DFT results

r²SCAN run on cubic CuPtSb (F-43m) finished: lattice constant a = 6.094 Å, density = 11.16 g/cm³, mean distance to the nearest neighbour = 2.639 Å
HSE06 run on Ge3SeTe2 (P3m1) finished: lattice constant a = 4.098 Å, lattice constant c = 10.73 Å, density = 5.872 g/cm³, mean distance to the nearest neighbour = 2.756 Å, shortest distance from Se to its first shell of neighbours = 2.674 Å, longest distance from Se to its first shell of neighbours = 3.149 Å
r2SCAN+D3(BJ) run on In2Ga2S3Te (P3m1) finished: lattice constant a = 3.854 Å, lattice constant c = 16.30 Å, density = 4.696 g/cm³, mean distance to the nearest neighbour = 2.513 Å
r²SCAN run on AlIn3P3Sb (Pm), +1.2% uniaxial strain along [100] finished: lattice constant a = 6.016 Å, lattice constant b = 4.180 Å, lattice constant c = 8.424 Å, density = 4.594 g/cm³, mean distance to the nearest neighbour = 2.511 Å, shortest distance from In to its first shell of neighbours = 2.559 Å
r²SCAN run on trigonal MgPb3Sn2Se6 (P3m1) finished: lattice constant a = 4.242 Å, lattice constant c = 20.99 Å, density = 6.890 g/cm³, mean distance to the nearest neighbour = 2.981 Å, shortest distance from Mg to its first shell of neighbours = 2.838 Å, longest distance from Mg to its first shell of neighbours = 2.843 Å
HSE06 run on orthorhombic AuBiOTe (Cmme) finished: lattice constant a = 5.742 Å, lattice constant b = 5.799 Å, lattice constant c = 10.41 Å, density = 10.53 g/cm³, mean distance to the nearest neighbour = 2.517 Å, shortest distance from O to its first shell of neighbours = 2.365 Å
r²SCAN run on orthorhombic ordered Sc0.25Al0.75N (Amm2), uniaxial [010] strain of -0.8% finished: lattice constant a = 3.171 Å, lattice constant b = 6.338 Å, lattice constant c = 9.063 Å, density = 3.317 g/cm³, mean distance to the nearest neighbour = 1.913 Å, shortest distance from Sc to its first shell of neighbours = 2.022 Å
r²SCAN run on monoclinic Ta3Ge5As (C2) finished: lattice constant a = 4.988 Å, lattice constant b = 8.653 Å, lattice constant c = 6.727 Å, density = 11.22 g/cm³, mean distance to the nearest neighbour = 2.640 Å, β of the conventional cell = 90.54 °
r²SCAN run on trigonal KLiZnO2 (P3m1) finished: lattice constant a = 3.349 Å, lattice constant c = 6.465 Å, density = 3.792 g/cm³, mean distance to the nearest neighbour = 2.117 Å
HSE06 run on monoclinic LaTeF (C2/m) finished: lattice constant a = 7.605 Å, lattice constant b = 4.394 Å, lattice constant c = 10.63 Å, density = 5.498 g/cm³, mean distance to the nearest neighbour = 2.856 Å, mean distance from La to its 6 nearest neighbours = 2.856 Å
r²SCAN run on half-Heusler HfPdSn (F-43m) finished: lattice constant a = 6.318 Å, density = 10.63 g/cm³, mean distance to the nearest neighbour = 2.736 Å [experiment: a = 6.299 Å (diffraction)]
r2SCAN+D3(BJ) run on hexagonal ordered W0.5Mo0.5S2 (P-6m2), uniaxial [11-20] strain of -2% finished: lattice constant a = 3.164 Å, lattice constant c = 12.39 Å, density = 6.385 g/cm³, mean distance to the nearest neighbour = 2.392 Å, shortest distance from S to its first shell of neighbours = 2.389 Å, longest distance from S to its first shell of neighbours = 2.411 Å
r²SCAN run on KSrI3 (Cmcm), at 4 GPa finished: lattice constant a = 4.521 Å, lattice constant b = 14.28 Å, lattice constant c = 11.54 Å, density = 4.524 g/cm³, mean distance to the nearest neighbour = 3.185 Å, shortest distance from Sr to its first shell of neighbours = 3.114 Å
r²SCAN run on K2Li2SnTe4 (Fmm2), +3.6% biaxial strain in the (001) plane finished: lattice constant a = 12.82 Å, lattice constant b = 12.96 Å, lattice constant c = 7.425 Å, density = 3.886 g/cm³, mean distance to the nearest neighbour = 2.990 Å, shortest distance from Sn to its first shell of neighbours = 2.780 Å
r²SCAN run on rhombohedral ordered AlP0.5As0.25Sb0.25 (R3m), 4 GPa finished: lattice constant a = 3.960 Å, lattice constant c = 39.00 Å, density = 3.447 g/cm³, mean distance to the nearest neighbour = 2.389 Å, shortest distance from Sb to its first shell of neighbours = 2.533 Å, longest distance from Sb to its first shell of neighbours = 2.609 Å
r²SCAN run on tetragonal PdAg8 (I4/mmm) (remark: doubtful: the k-mesh, or the interpolation on it, may be too coarse) finished: lattice constant a = 8.683 Å, lattice constant c = 4.049 Å
r²SCAN run on TiSnO4 (I-4m2), +3% biaxial strain in the (001) plane finished: lattice constant a = 3.977 Å, lattice constant c = 9.858 Å, density = 4.912 g/cm³, mean distance to the nearest neighbour = 1.999 Å, shortest distance from Sn to its first shell of neighbours = 2.050 Å, longest distance from Sn to its first shell of neighbours = 2.081 Å
PBEsol run on NaCl-type CaTe finished: lattice constant a = 6.300 Å, density = 4.455 g/cm³, mean distance to the nearest neighbour = 3.150 Å, shortest distance from Te to its first shell of neighbours = 3.150 Å, longest distance from Te to its first shell of neighbours = 3.150 Å [experiment: a = 6.356 Å (NaCl type, 298 K), density 4.33 g/cm³ (B1)]
PBEsol run on tetragonal Sc2CuAg2 (I4/mmm) finished: lattice constant a = 3.390 Å, lattice constant c = 15.24 Å, density = 7.002 g/cm³, mean distance to the nearest neighbour = 2.833 Å, mean distance from Cu to its 8 nearest neighbours = 2.835 Å
r²SCAN run on trigonal Al6N5P (P31m), under biaxial strain of +2.4% in the (0001) plane finished: lattice constant a = 5.731 Å, lattice constant c = 5.092 Å, density = 3.015 g/cm³, mean distance to the nearest neighbour = 1.946 Å, shortest distance from Al to its first shell of neighbours = 1.895 Å, longest distance from Al to its first shell of neighbours = 2.037 Å
PBEsol run on rhombohedral AuInSn (R-3m) finished: lattice constant a = 4.670 Å, lattice constant c = 22.88 Å, density = 9.927 g/cm³, mean distance to the nearest neighbour = 2.832 Å
r²SCAN run on Ta6CN5 (Amm2) finished: lattice constant a = 5.822 Å, lattice constant b = 9.092 Å, lattice constant c = 5.204 Å, density = 14.08 g/cm³, mean distance to the nearest neighbour = 2.081 Å
r2SCAN+D3(BJ) run on monoclinic AlGaTeSe2 (Cm) finished: lattice constant a = 6.656 Å, lattice constant b = 3.844 Å, lattice constant c = 9.974 Å, density = 5.103 g/cm³, mean distance to the nearest neighbour = 2.507 Å, mean distance from Te to its nearest neighbour = 2.548 Å
r2SCAN+D3(BJ) run on trigonal HfSn4S6Se4 (P3m1), under biaxial strain of -0.75% in the (0001) plane finished: lattice constant a = 3.684 Å, lattice constant c = 30.40 Å, density = 5.397 g/cm³, mean distance to the nearest neighbour = 2.605 Å, shortest distance from Se to its first shell of neighbours = 2.652 Å, longest distance from Se to its first shell of neighbours = 2.669 Å
r²SCAN run on Cs5AuBr4 (I4/mmm) finished: lattice constant a = 5.168 Å, lattice constant c = 36.55 Å, density = 4.018 g/cm³, mean distance to the nearest neighbour = 3.651 Å
r²SCAN run on hexagonal NaICl2 (P6_3/mmc) finished: lattice constant a = 4.361 Å, lattice constant c = 15.59 Å, density = 2.856 g/cm³, mean distance to the nearest neighbour = 2.643 Å
r2SCAN+D3(BJ) run on monoclinic TeSe2 (C2/m) finished: lattice constant a = 6.814 Å, lattice constant b = 3.941 Å, lattice constant c = 12.54 Å, density = 5.723 g/cm³, mean distance to the nearest neighbour = 2.816 Å, mean distance from Te to its 6 nearest neighbours = 2.817 Å
r²SCAN run on orthorhombic TiNbGaAl (Pmmm) finished: lattice constant a = 3.911 Å, lattice constant b = 4.004 Å, lattice constant c = 4.088 Å, density = 6.159 g/cm³, mean distance to the nearest neighbour = 2.799 Å
r²SCAN run on orthorhombic TiRu5 (Amm2) finished: lattice constant a = 4.320 Å, lattice constant b = 8.159 Å, lattice constant c = 4.711 Å, density = 11.06 g/cm³, mean distance to the nearest neighbour = 2.665 Å, mean distance from Ti to its 12 nearest neighbours = 2.706 Å
r²SCAN run on monoclinic La6Sb3Se2S (C2/m), uniaxial [010] strain of +3% finished: lattice constant a = 14.09 Å, lattice constant b = 6.519 Å, lattice constant c = 8.909 Å, density = 5.937 g/cm³, mean distance to the nearest neighbour = 3.125 Å, shortest distance from La to its first shell of neighbours = 3.082 Å
r²SCAN run on rhombohedral ordered In0.4Ga0.6As0.8Sb0.2 (R3m), under biaxial strain of -2% in the (0001) plane finished: lattice constant a = 4.109 Å, lattice constant c = 52.34 Å, density = 5.601 g/cm³, mean distance to the nearest neighbour = 2.525 Å, shortest distance from Sb to its first shell of neighbours = 2.648 Å, longest distance from Sb to its first shell of neighbours = 2.709 Å
HSE06 run on chalcopyrite CuInS2 (I-42d), under biaxial strain of +2% in the (001) plane finished: lattice constant a = 5.662 Å, lattice constant c = 10.90 Å, density = 4.609 g/cm³, mean distance to the nearest neighbour = 2.392 Å, shortest distance from Cu to its first shell of neighbours = 2.361 Å, longest distance from Cu to its first shell of neighbours = 2.361 Å [experiment: unstrained CuInS2 (I-42d): a = 5.52 Å (298 K); unstrained CuInS2 (chalcopyrite, I-42d): density 4.75 g/cm³]